C8H4B2S6 (P21/c): calculated and measured properties

Volume: calculated: r2SCAN+rVV10 14.71 Å³/atom | measured: 15.02 Å³/atom (173 K, diffraction)